rev-vdW-DF2 run on LuGaCl6 (#5), constrained to the InGaCl6 lattice finished: median photon energy of the optical transitions = 8.556 eV
r2SCAN+SOC run on ZrMoSi2C4 (#156) finished: formation energy per atom = 0.10 eV atom⁻¹
rVV10 run on C7H9N (#43), at 1 gigapascals finished: volume = 8.3 Å3/atom [experiment: C7H9N (Fdd2) at ambient pressure: volume = 9.48 Å³/atom (120 K, diffraction)]
MS-B86bl run on Sc3Ir2Mg3 (#189) finished: calculated electronic band gap = 0.00 eV
PBEsol run on Hf4Mn2Fe3Co3 (#166) finished: bulk modulus K = 188 GPa
r²SCAN run on InGa2Se4 (#111), under biaxial strain of +2.4% in the (100) plane, other dimensions fixed finished: calculated electronic band gap = 0.00 eV
SevenNet-l3i5 (machine-learned potential) run on Co4CuAl3 (R-3m) finished: formation energy per atom = -0.43 eV atom⁻¹
r²SCAN run on Co2Al2Ge (#164) finished: density of electronic states g(E) within roughly 0.2 eV on either side of the Fermi level = 0.605 states/eV per atom